Computed values

When NbVN2 [P-6m2] is calculated with PBEsol, the theoretical density is 7.466 g cm⁻³ and the nearest-neighbor distance averaged over all atoms is 2.109 Å.

We ran PBEsol on GeSi7 [Amm2] (at p = 3 GPa) (remark: without LO-TO splitting) and found that its maximum zone-center phonon frequency (no LO-TO splitting) is 517 cm^-1.

We ran PBEsol on monoclinic CoSb2 [P21/c] (+2% biaxial strain in the (001) plane) and found that its N(E) within ~0.4 eV of EF is 0.302 states/eV per atom, its strain energy is 11.56 meV/atom and its average in-plane stress (tensile positive) is 4.691 GPa.

We ran r2SCAN on defect stannite In2ZnSe4 and found that its atomic volume is 27.6 Å^3/atom. Measurements on In2ZnSe4 (I-4) find a volume of 26.60 Å³/atom (diffraction).

When wurtzite SiC (initially wurtzite) is calculated with r2SCAN (remark: doubtful: it includes the strain energy of another functional's geometry), the total energy with respect to the P63mc structure is 3.95 meV/atom.

We ran LDA on SnCs2GeBr6 [P4/m] ((100)-plane biaxial strain: +2.4%, cell clamped out of plane) and found that its calculated minimum direct band gap is 0.414 eV. Experiment gives unstrained SnCs2GeBr6 (alloy, Pm-3m) a band gap of 1.9 eV (diffuse reflectance).

When SnPbSSe [R3m] is calculated with HSE06, the calculated energy band gap is 0.44 eV.

When cubic InP [F-43m] (+1% (001) biaxial strain) is calculated with GFN1-xTB (tight binding), the lowest zone-center optical phonon frequency (negative if imaginary) is 327.6 cm^-1.